DFT results

Formula & Symmetry & Case & Method & Remark & Result & experiment \\
\hline
W$_3$NbSi$_8$ & P2/m & - & r2SCAN & - & V/N 14 Å³ per atom & - \\
TaIrO$_4$ & Cmmm & - & r2SCAN & - & density of states within about 0.2 eV of the Fermi energy 0.184 states/eV per atom & - \\
WReO$_6$ & - & freestanding sheet, +0.5% in-plane biaxial strain & PBEsol & - & geometric thickness (center to center of the outermost atoms) 6.219 Å; maximum first-shell bond length around oxygen 1.965 Å & - \\
PtNiSi2 & Pmn21 & at 12 GPa & PBE & - & density of states within about 0.2 eV of the Fermi energy 0.275 states/eV per atom & - \\
LiAlI$_4$ & P$\bar{4}$m2 & - & PET-OMat-S+D3(BJ) (machine-learned potential) & - & lowest ω$_{opt}$(Γ) (< 0 if imaginary) 33.99 cm^-1 & - \\
GaSe & - & freestanding sheet & PBEsol & - & calculated direct gap E$_g$,dir 2.207 eV & - \\
CaZn$_2$ & P6$_3$/mmc & - & PBE & - & V/N 20 Å³ per atom & - \\
BaCaMn$_2$Bi$_4$ & P4mm & +2% (100) biaxial strain & PBEsol & not the ground state; doubtful & density of states within about 0.2 eV of the Fermi energy 0.699 states/eV per atom & - \\
CrSbI & P-6m2 & - & r2SCAN & - & net spin moment 1.1 μ_B/atom & - \\
GaTaCGe & P3m1 & at 1.5 GPa & PBE & - & density of states within about 0.2 eV of the Fermi energy 0.375 states/eV per atom & - \\
ZrGeTe & P4/nmm & [001] axis strained uniaxially by -1.2% & r2SCAN+rVV10 & doubtful: so small a gap may close between the k-points & calculated bandgap 0.0 eV & unstrained ZrGeTe (tetragonal ZrSiS-type (PbFCl-type), P4/nmm): band gap 0 eV (metallic, no gap) \\
Mg6AlSn & P-6m2 & - & PBE & - & density of states within about 0.2 eV of the Fermi energy 0.377 states/eV per atom & - \\
WMoRu$_6$ & P$\bar{6}$m2 & same cell size and shape as WMoCo$_6$ & WC & - & density of states within about 0.2 eV of the Fermi energy 0.773 states/eV per atom & - \\
Pd$_4$GeSi$_3$ & Pm & same cell size and shape as Ni$_4$GeSi$_3$ & LDA & - & calculated bandgap 0.0 eV & - \\
Ga4C & R-3m & - & PBE & - & V/N 20 Å³ per atom & - \\
InYO3 & P3m1 & - & MACE-MPA-0 (machine-learned potential) & doubtful: the cell is unstable against strain in DFT & second-order elastic constant C$_{11}$ 207.2 GPa; second-order elastic constant C$_{12}$ 163.7 GPa; second-order elastic constant C$_{13}$ 109.0 GPa; second-order elastic constant C$_{33}$ 190.9 GPa; second-order elastic constant C$_{44}$ 55.18 GPa & - \\
layered α-LiAlO$_2$ & - & +2.4% (0001) biaxial strain & rigid-ion Morse (force field) & - & V/N 8 Å³ per atom & unstrained LiAlO2 (P41212): volume 10.52 Å³/atom (diffraction) \\
Sc$_2$YN$_3$ & C2/m & - & SevenNet-0 (machine-learned potential) & without LO-TO splitting & top zone-centre optical mode 654 cm^-1 & - \\
Zn$_2$SeTe & P3m1 & -0.75% (11$\bar{2}$0) biaxial strain & HSE06@PBE & - & calculated bandgap 1.2 eV & unstrained ZnSe0.5Te0.5 (alloy, F-43m): band gap 2.3 eV \\
MoSeTe & - & freestanding sheet & HSE06 & doubtful & valence band maximum below the vacuum level 5.9 eV & - \\
HfSeTe & P3m1 & - & PBE+D3(BJ) & - & density of states within about 0.2 eV of the Fermi energy 0.217 states/eV per atom; mean Fermi velocity ⟨v$_F$⟩ 4.188 10⁵ m/s; VRH shear modulus G 23.88 GPa; polycrystalline Young's modulus (Hill) 57.34 GPa; second-order elastic constant C$_{11}$ 87.92 GPa; second-order elastic constant C$_{12}$ 15.62 GPa & - \\
SnSe$_2$ & - & freestanding sheet, +1.2% in-plane biaxial strain & PBE & - & average distance from each atom to its closest neighbor 2.759 Å; geometric thickness (center to center of the outermost atoms) 3.163 Å; d$_{min}$(Se–first shell) 2.759 Å; maximum first-shell bond length around selenium 2.759 Å & - \\
Sc$_4$AlGaN$_6$ & C2 & - & PBEsol & doubtful: it includes the strain energy of another functional's geometry & ΔE$_f$ -1.6 eV atom⁻¹ & - \\
CsSrF$_3$ & R$\bar{3}$c & - & PBEsol & doubtful & V/N 21 Å³ per atom & - \\
BiFeO$_3$ & P4mm & - & r2SCAN & not the ground state & calculated bandgap 0.8 eV & - \\
GaTe & - & sheet & PBEsol+SOC & - & calculated bandgap 1.4 eV & - \\
Ga$_2$AlAs$_3$ & Cm & - & PBE & - & average nearest-neighbor distance at the 4-coordinate As site 2.487 Å & - \\
Cs$_2$Ag$_2$SiGeO$_6$ & C2 & - & HSE06 & - & calculated direct gap E$_g$,dir 3.023 eV & - \\
YbSi & Cmcm & +2% (100) biaxial strain & PBE & doubtful & density of states within about 0.2 eV of the Fermi energy 0.399 states/eV per atom; mean Fermi velocity ⟨v$_F$⟩ 4.140 10⁵ m/s; E$_{strain}$ 6.480 meV atom⁻¹ & - \\
Cu$_2$InGaS$_4$ & I$\bar{4}$ & -0.5% (001) biaxial strain & PBE & - & out-of-plane strain ε$_⊥$ for the (001) orientation 0.595 % & - \\
Si & - & freestanding sheet & LAK & - & WF 4.6 eV & - \\
In$_2$TeS & Fmmm & +0.8% (001) biaxial strain & PBEsol & - & E$_{strain}$ 0.425 meV atom⁻¹; half-trace of the in-plane stress tensor (compression negative) 0.468 GPa & - \\